DFT results

Formula & Space group & Method & Bulk modulus [GPa] & experimental value \\
\hline
AlNb$_3$C & Cmcm & r2SCAN & 199 & - \\
FeMn$_2$As & Pmmm & r2SCAN & 96 & - \\
CaY2Po4 & P2/m & r²SCAN+rVV10 & 34 & - \\
Pd$_2$Mn$_2$Ti & Immm & r2SCAN & 128 & - \\
Mo$_2$Fe$_4$O$_9$ & P-1 & r²SCAN+U & 208 & - \\
Ru$_2$Mn & Cmcm & PBEsol & 334 & - \\
szomolnokite (FeSO$_4$·H$_2$O) & C2/c & r²SCAN+U & 52 & bulk modulus 45 GPa (high-pressure diffraction) \\
BiCa$_2$O$_4$ & Pbam & r2SCAN & 112 & - \\
VOI & Pmmn & r²SCAN+rVV10 & 44 & - \\
AuWTiHf & P4/nmm & r2SCAN & 169 & - \\
BeSiAsP & Cc & r2SCAN & 92 & - \\
Pd$_3$NiCuSe$_4$ & P2$_1$ & r2SCAN & 68 & - \\